Computed values

Q: What does PET-MAD-S 1.6 (machine-learned potential) give for the (112̄0) surface of C₂GaV in #186 (6.6 Å film)?
A: The surface energy is 1.9 J/m2.

Task: estimate the PBEsol+U result for F₄MgZn in #113.
Answer: calculated lowest direct band-gap energy E_dir 5.226 eV

Task: estimate the DFT (PBE) result for a neutral vacant iron site in Fe₂O₃ (ferric oxide) in #167 (40-atom cell).
Answer: mean outward NN displacement Δr around the defect 0.088 Å and maximum host-atom displacement 0.165 Å

Task: estimate the DFT (PBEsol) result for a neutral vacant oxygen site (2-fold site) in BaO₆PbSn₂ in #38 (30-atom cell, from the pure elements).
Answer: formation enthalpy 3.6 eV

Q: What does r2SCAN+D3(BJ) give for the (001) surface of AgAu₂Sn in #63 (7.4 Å film) (remark: doubtful)?
A: The density of electronic states g(E) within roughly 0.2 eV on either side of the Fermi level is 0.389 states/eV per atom.

Task: estimate the DFT (PBEsol) result for Ba₂K₅Sb₃ in #139.
Answer: volume 43 Å^3/atom

As measured, unstrained HfNCl (β, R-3m) has a band gap of 3.5 eV (indirect, approximate).
Task: estimate the r2SCAN+D3(BJ) result for HfNCl (hafnium nitride chloride) in #166 (under +1.6% of biaxial strain in the (0001) plane (on the ordered crystal's own axes)).
Answer: calculated largest energy gap near the Fermi level 2.494 eV and calculated HOMO-LUMO energy gap ΔEHL 2.494 eV

Task: estimate the DFT (PBE) result for the (100) surface of Ni₂Sc₂Sn in #127 (3.6 Å film).
Answer: surface energy 1.4 J/m2

Q: What does DFT (PBE) give for the (001) surface of high-temperature clinoenstatite (magnesium metasilicate) (5.0 Å film)?
A: The EA is 2.5 eV.

Task: estimate the DFT (PBEsol) result for GePt₂Si in #31.
Answer: density of electronic states g(E) within roughly 0.2 eV on either side of the Fermi level 0.243 states/eV per atom

Task: estimate the DFT (PBEsol) result for HfN₇Ta₂Zr₄ in #12.
Answer: density of electronic states g(E) within roughly 0.4 eV on either side of the Fermi level 0.344 states/eV per atom

Q: What does DFT (LDA) give for Heusler MnNi₂Sb?
A: The heat of formation is 0.0 eV per atom.

As measured, the (110) surface of ZnSe (F-43m) has an electron affinity of 4.12 eV ((110) face, photoemission ionisation energy minus band gap).
Q: What does DFT (PBEsol) give for the (110) surface of zinc-blende ZnSe in F-43m (10.0 Å film)?
A: The EA is 3.9 eV.

Task: estimate the DFT (PBE) result for substitutional manganese on the zinc site in ZnGa₂O₄ (zinc gallate) in #141 (1 in 4) (remark: doubtful: it includes the strain energy of another functional's geometry).
Answer: energy of substitution 0.4 eV

Task: estimate the SCAN result for a neutral lithium interstitial in AuLiS in #70 (24-atom cell).
Answer: calculated largest energy gap near the Fermi level 1.490 eV and calculated HOMO-LUMO energy gap ΔEHL 0.000 eV

Task: estimate the HSE06@PBE result for GeO₈SiZr₂ in #10.
Answer: calculated energy gap 3.3 eV

Q: What does DFT (r2SCAN) give for neutral hydrogen in an interstitial position in HfO₈Si₂Zr in #119 (36-atom cell, from the pure elements)?
A: The formation enthalpy is 3.3 eV.

Task: estimate the DFT (PBE) result for the (001) surface of HfTiO4 in P21/c (10.4 Å film).
Answer: surface energy 1.1 J/m2

Task: estimate the PBE+D3(BJ) result for neutral sulfur on the molybdenum site (site 4 of 4) in Mo₄S₅Se₃ in #156 (36-atom cell).
Answer: mean outward NN displacement Δr around the defect 0.066 Å and maximum host-atom displacement 0.121 Å

Task: estimate the r2SCAN+D3(BJ)-ATM result for BaSrHfZrO6 in Pmmm.
Answer: volume 14 Å^3/atom

Task: estimate the TPSS result for neutral niobium on the yttrium site (site 2 of 2) in NbO₈TaY₂ in #3 (24-atom cell).
Answer: net spin magnetization integrated over the cell 2 μ_B and maximum spin magnetic moment on a single atom 1.128 μ_B

Task: estimate the PBE+D3 result for the (112̄0) surface of AsGaILi in #160 (8.3 Å film).
Answer: EA 3.7 eV

Task: estimate the DFT (r2SCAN) result for the (112̄0) surface of As₂Ga₂InSb in #156 (10.7 Å film).
Answer: EA 4.1 eV

Q: What does r2SCAN+D3(BJ) give for substitutional mercury on the potassium site in AlF₆KRb₂ in #225 (1 in 4)?
A: The net spin magnetization integrated over the cell is 1 μ_B and the maximum spin magnetic moment on a single atom is 0.502 μ_B.

Task: estimate the optB86b-vdW result for substitutional bismuth on the tin site in Ge₃Si₄Sn in #156 (1 in 4) (remark: doubtful: it includes the strain energy of another functional's geometry).
Answer: energy of substitution 0.9 eV

Q: What does MACE-MPA-0 (machine-learned potential) give for SSe₂Y₂ in #187?
A: The incompressibility is 47 GPa.

Task: estimate the PW91 result for the (110) surface of GaNiRuTi in #99 (6.5 Å film).
Answer: calculated energy gap 0.0 eV

Q: What does revPBE give for the (112̄0) surface of IrRu in #166 (5.4 Å film)?
A: The density of electronic states g(E) within roughly 0.2 eV on either side of the Fermi level is 1.275 states/eV per atom.

Q: What does DFT (PBEsol) give for a (110)-oriented film of Fe₃Ni₂ (about 8 Å thick ({321} on the underlying cubic axes))?
A: The vacuum work function is 4.5 eV.

Q: What does SevenNet-0 (machine-learned potential) give for the (110) surface of NiPt₃S₄ in #47 (9.0 Å film)?
A: The surface energy is 0.5 J/m2.

Task: estimate the r2SCAN+rVV10 result for the (111) surface of Ga₃Lu in #221 (9.6 Å film).
Answer: vacuum work function 4.2 eV

Task: estimate the DFT (LDA) result for a neutral vacant oxygen site (2-fold site) in MgV₂O₆ (magnesium metavanadate) in #12 (27-atom cell, from the pure elements) (remark: doubtful: it includes the strain energy of another functional's geometry).
Answer: formation enthalpy 4.9 eV